Computed values

TaVB$_2$ in P-6m2 (fixed VTaC$_2$ cell) was studied in PBEsol (remark: doubtful), where its electronic density of states near the Fermi level (within about 0.2 eV) equals 0.157 states/eV per atom.

MgPt in P-6m2 (on the lattice of LiPt) was studied in PBE, where its electronic density of states near the Fermi level (within about 0.2 eV) equals 0.465 states/eV per atom and its average Fermi velocity equals 7.996 10⁵ m/s.

Within PBE+D3, Al$_4$PN$_3$ in R3m is found to have an electronic density of states near the Fermi level (within about 0.2 eV) of 0.116 states/eV per atom.

Within LDA, AlCu$_2$Zr in Fm-3m (fixed ZrPd$_2$Al cell) is found to have an electronic density of states near the Fermi level (within about 0.2 eV) of 0.338 states/eV per atom and an average Fermi velocity of 6.807 10⁵ m/s.

TiWC in Cmmm (fixed HfTiC cell) was studied in LDA, where its electronic density of states near the Fermi level (within about 0.2 eV) equals 0.601 states/eV per atom.

Ga$_2$Al$_2$Ca in P-3m1 (fixed CaAl$_2$Si$_2$ cell) was studied in AM05, where its electronic density of states near the Fermi level (within about 0.2 eV) equals 0.545 states/eV per atom.

AlB2-type TiB2 in P6/mmm was studied in PBE, where its electronic density of states near the Fermi level (within about 0.2 eV) equals 0.131 states/eV per atom.

B2 RuHf was studied in r2SCAN, where its electronic density of states near the Fermi level (within about 0.2 eV) equals 0.184 states/eV per atom, its average Fermi velocity equals 7.800 10⁵ m/s, its unscreened plasma energy averaged over polarisation directions equals 4.165 eV and its directionally averaged resistivity–mean free path product equals 23.36 10⁻¹⁶ Ω m².

Al$_4$Ag in I4/mmm was studied in r2SCAN, where its electronic density of states near the Fermi level (within about 0.2 eV) equals 0.305 states/eV per atom, its unscreened plasma energy averaged over polarisation directions equals 9.120 eV, its intraband plasma frequency ω$_p$ (E ∥ ab) equals 9.883 eV, its Drude plasma frequency for light polarized along c equals 7.364 eV, its directionally averaged resistivity–mean free path product equals 7.699 10⁻¹⁶ Ω m² and its basal-plane resistivity scaling figure of merit (ρ$_{0λ}$) equals 6.706 10⁻¹⁶ Ω m².

MgLi in P-6m2 was studied in PBE, where its electronic density of states near the Fermi level (within about 0.2 eV) equals 0.489 states/eV per atom.

β′-ZnCu was studied in vdW-DF, where its electronic density of states near the Fermi level (within about 0.2 eV) equals 0.253 states/eV per atom and its average Fermi velocity equals 13.01 10⁵ m/s.

Within PBEsol+SOC, CuPt in P-6m2 (remark: doubtful) is found to have an electronic density of states near the Fermi level (within about 0.2 eV) of 0.445 states/eV per atom.

AlB2-type ZrB$_2$ was studied in PBEsol, where its electronic density of states near the Fermi level (within about 0.2 eV) equals 0.103 states/eV per atom, its G$_{Hill}$ equals 242.7 GPa, its Hill-averaged Young's modulus equals 550.5 GPa, its elastic constant C$_{11}$ equals 585.8 GPa, its elastic constant C$_{12}$ equals 58.04 GPa and its elastic constant C$_{13}$ equals 129.5 GPa. When it is measured, the shear modulus is 225 GPa (ceramic), the Young's modulus is 490 GPa, the C11 is 567.8 GPa (single crystal, 300 K), the C12 is 57 GPa (hexagonal) and the C13 is 120.5 GPa (single crystal, 300 K).

Within r2SCAN, L12 Pd$_3$Ti in Pm-3m is found to have an electronic density of states near the Fermi level (within about 0.2 eV) of 0.495 states/eV per atom and an average Fermi velocity of 2.269 10⁵ m/s.

ε-HfH$_2$ ((001) in-plane biaxial strain of -1.6%) was studied in PBEsol, where its electronic density of states near the Fermi level (within about 0.2 eV) equals 0.208 states/eV per atom, its average Fermi velocity equals 4.309 10⁵ m/s, its unscreened plasma energy averaged over polarisation directions equals 3.989 eV, its intraband plasma frequency ω$_p$ (E ∥ ab) equals 3.960 eV, its Drude plasma frequency for light polarized along c equals 4.045 eV and its directionally averaged resistivity–mean free path product equals 17.25 10⁻¹⁶ Ω m².

B11 TiAu in P4/nmm was studied in PBE, where its electronic density of states near the Fermi level (within about 0.2 eV) equals 0.545 states/eV per atom and its average Fermi velocity equals 4.112 10⁵ m/s.